Calculated properties

[DFT (PBEsol)] trigonal Sc2GaN3 (P-3m1): bulk modulus = 217 GPa
[DFT-LDA] famatinite Ga3AlAs4: volume = 22.3 Å³/atom
[DFT (PBEsol)] cubic Pb2Si (Fm-3m): density = 8.604 g/cm³, mean distance to the nearest neighbour = 3.027 Å, lattice constant a = 6.990 Å, mean distance from the Pb site to its 4 nearest neighbours = 3.027 Å
[hybrid DFT (HSE06)] trigonal CdHgTe2 (P3m1): calculated band gap = 0.52 eV
[DFT (PBEsol)] Ta (Im-3m), +3% biaxial strain in the (001) plane: volume = 18.1 Å³/atom; vs experimental value: unstrained Ta (Im-3m): volume 18.01 Å³/atom (diffraction)
[SevenNet-0 (machine-learned potential)] MgZn2O3 (P3m1), +1.5% uniaxial strain along [0001]: energy relative to the unstrained cell = 1.472 meV/atom, uniaxial stress, positive in tension = 2.570 GPa
[DFT (PBEsol)] orthorhombic WTiN (Pmn2_1) (remark: without LO-TO splitting): highest zone-center phonon frequency = 631 cm-1
[PBEsol on HSE06 bands + spin-orbit coupling] zinc-blende BN, -1% (111) biaxial strain: electron mobility at 300 K (mean over directions) = 1309 cm²/(V s), electron mobility at 300 K (in the strained plane, on average) = 1340 cm²/(V s), electron mobility at 300 K (normal to the strained plane) = 1246 cm²/(V s), hole mobility at 300 K (mean over directions) = 448.7 cm²/(V s), hole mobility at 300 K (in the strained plane, on average) = 552.0 cm²/(V s), hole mobility at 300 K (normal to the strained plane) = 242.1 cm²/(V s); vs experimental value: BN (cubic, F-43m): hole mobility 500 cm²/(V s) (5e+18 carriers per cm³, Hall mobility, p-type); BN (zincblende, F-43m): electron mobility 200 cm²/(V s) (n-type, highest achieved, donor density 6e16 cm-3)